PBEsol gives TaO(PO₄) (C2/c, no. 15) an atomic volume of 12.9 Å^3/atom. In the lab, TaO(PO4) (P21/c) shows a volume of 14.08 Å³/atom (diffraction).

PBEsol with the coupling to phonons gives Na2BaZn (P4mm) a Sommerfeld coefficient of 3.48 mJ/(mol K²).

an optimally tuned hybrid (PBE-based, with a spin-orbit correction) gives Na₂LiGa₃Te₆ (I4̄2d, no. 122) an excess of the minimum direct energy gap over E_g as predicted by the optimally tuned hybrid of 0.00 eV.

r2SCAN gives BaCdO₂ (Cmc2₁, no. 36) a ΔH_f of -2.00 eV atom⁻¹.

r2SCAN, from the Fermi surface gives PbTaS₂ (P6₃/mmc, no. 194) an average Drude plasma frequency of 4.47 eV.

HSE06 gives LiBiF6 (R-3) a calculated band gap E_g of 5.17 eV.

r2SCAN+rVV10, for the best-conducting or the mean polarisation predicts that Sr₅Cu₆ThO₁₂ (C2/m, no. 12) has a threshold energy for interband transitions to give ε″ = 1 (most conductive or averaged polarisation) of 1.89 eV and a lowest plasmon energy ħω_p (highest-conductivity or averaged polarization) of 1.94 eV.

PBE predicts that Th2Ag (I4/mcm) has a calculated density of 11.24 g cm⁻³, a formation energy with respect to competing phases of 20 meV atom⁻¹, an E_coh of 5.11 eV atom⁻¹ and an electronic DOS g(E_F) of 1.41 per eV per atom.

r2SCAN gives YbCu₂Si₂ (I4/mmm, no. 139) a resistivity ρ at 300 K of 8.4 μΩ cm.

r2SCAN+D4 gives ZrPtSi (Pnma) a ΔH_f of -1.25 eV atom⁻¹.

HSE06 gives ScOF (Imma) (remark: without LO-TO splitting) a maximum zone-center phonon frequency (no LO-TO splitting) of 592 1/cm.

a calculation of effective masses (r2SCAN on HSE06+D3's structure, without spin-orbit coupling) gives SbSI (Pnma, no. 62) a minimum eigenvalue of the hole effective-mass tensor of 0.52 m0, an effective hole mass m_h* along the direction of largest mass of 1.30 m0, a vertical energy spacing from the valence band edge to the next band below of 0.30 eV, a closest approach in energy of the next band to the lowest conduction band in the vicinity of the CBM of 0.00 eV, a minimum VB1–VB2 splitting over states near the VBM of 0.00 eV and a limited electron density-of-states effective mass (r2SCAN) of 1.20 m0.